| crystal | space group | case | experiment | method | remark | result |
|---|---|---|---|---|---|---|
| monoclinic Sr2MgMn2F10 | C2/m, #12 | - | - | PBE+U | - | maximum atom-resolved spin moment 4.670 Bohr magnetons |
| tetragonal Hf2GeSiO8 | I-4m2, #119 | - | - | GGA-PBE | - | V/N 12 Å³ per atom |
| Hf3Ti2Ga3 | P63/mcm | -1.6% biaxial strain in the (0001) plane | - | PET-OMat-S (machine-learned potential) | - | V/N 18 Å³ per atom |
| trigonal CdZnTe2 | P3m1, #156 | - | - | r²SCAN | - | CBM effective mass 0.11 m₀ |
| rhombohedral Al5Sb4As | R3m, #160 | - | - | PBE+D3(BJ) | - | CBM effective mass 0.12 m₀ |
| rhombohedral InGaO3 | R3c, #161 | - | InGaO3 (P63/mmc): volume 11.42 Å³/atom (diffraction) | PET-OMAD-S (machine-learned potential) | - | V/N 11 Å³ per atom |
| fluorite titanium(IV) oxide | Fm-3m, #225 | - | - | GGA-PBE | - | minimum optical phonon frequency ω_min at the Γ point (imaginary modes negative) -84.80 cm-1 |
| hexagonal CrMoB4 | P-6m2, #187 | lattice fixed to that of WMoB4 | - | TPSS | - | mean density of states in a window of roughly ±0.4 eV centred on E_F 0.400 states/eV per atom |
| cubic argentous oxide | Pn-3m, #224 | sheared by +1.2% between the [001] and [110] axes | unstrained Ag2O (Pn-3m): highest zone-centre phonon 540 cm⁻¹ (powder, 300 K, far-infrared absorption) | GGA-PBE | without LO-TO splitting | highest-frequency Γ mode without LO–TO splitting 517 cm-1 |
| boron antimonide | - | isolated sheet | - | GGA-PBE | - | VBM depth below vacuum 4.5 eV |
| alpha-lithium metagallate | R-3m, #166 | +1.2% [11-20] uniaxial strain | - | MACE-MPA-0+D3(BJ) (machine-learned potential) | - | strain energy per atom 1.085 meV per atom; uniaxial normal stress (compression negative) 3.261 GPa |
| HfTi2N3 | P-3m1 | -1.5% uniaxial strain along [0001], other dimensions held | - | PET-OMat-S (machine-learned potential) | - | strain energy per atom 3.104 meV per atom; uniaxial normal stress (compression negative) -6.519 GPa |
| trigonal GeBiSb3Te7 | P3m1, #156 | +1.5% equibiaxial strain in (0001) | - | PBE0@PBE | doubtful: the step to a band edge, which was taken from another method's bands, may not hold here | calculated energy band gap 1.0 eV |
| tetragonal Ba2CaWS6 | I4/m, #87 | -1% equibiaxial strain in (001) | - | PET-MAD-S 1.6 (machine-learned potential) | - | V/N 25 Å³ per atom |
| HfO2 | P42/nmc | -3% biaxial strain in the (001) plane | unstrained HfO2 (P21/c): volume 11.53 Å³/atom (diffraction) | MACE-MPA-0 (machine-learned potential) | - | V/N 11 Å³ per atom |
| tetragonal LiVO2 | I41/amd, #141 | -2.4% [110] uniaxial strain | - | GGA-PBE | - | mean density of states in a window of roughly ±0.4 eV centred on E_F 0.491 states/eV per atom; maximum atom-resolved spin moment 1.518 Bohr magnetons; strain energy per atom 3.317 meV per atom; uniaxial normal stress (compression negative) -5.124 GPa |
| α-trimagnesium diantimonide | - | -2.25% equibiaxial strain in (0001) | - | r²SCAN | - | strain energy per atom 9.781 meV per atom; mean in-plane normal stress in the tension-positive convention -2.753 GPa |
| cubic FeRu | Pm-3m, #221 | - | - | PW91 | - | ΔE_f 0.2 eV atom⁻¹ |
| triclinic GeSiO4 | P1, #1 | C2 ordered phase, 75% dissimilar pairs | - | PET-OMat-S (machine-learned potential) | - | total-energy difference E − E(ordered P21) -1.604 meV per atom |
| hexagonal SnHgSe2 | P-6m2, #187 | - | - | r²SCAN | - | mean density of states in a window of roughly ±0.2 eV centred on E_F 0.180 states/eV per atom |
| monoclinic WMoS2Se2 | Pm, #6 | +3% [100] uniaxial strain | - | PBE+D3(BJ) | without LO-TO splitting | highest-frequency Γ mode without LO–TO splitting 421 cm-1 |
| cubic YAl3N4 | P-43m, #215 | - | - | HSE06@PBE | - | calculated energy band gap 3.6 eV |
| tetragonal SnSi3 | P-4m2, #115 | sheared by +1.8% between the [100] and [001] axes | - | MS2 | - | strain energy per atom 1.488 meV per atom; shearing stress (τ) 1.134 GPa |
| rhombohedral K4ZnP2 | R-3m, #166 | - | volume 34.53 Å³/atom (diffraction) | GGA-PBE | - | V/N 35 Å³ per atom |